formula  space group  system  method  atomic volume [Å^3/atom]  experiment
Co$_{5}$Fe$_{4}$  I4/mmm  -  HSE12s  12.2  -
Mn$_{2}$NbSc  P4/mmm  -  PBEsol  14.6  -
BaPbAl4S8  P422  +1.5% biaxial strain in the (100) plane  MACE-MPA-0 (machine-learned potential)  25.4  -
C$_{4}$H$_{9}$N$_{5}$  C2/c  -  rVV10  8.5  volume = 8.69 Å³/atom (150 K, diffraction)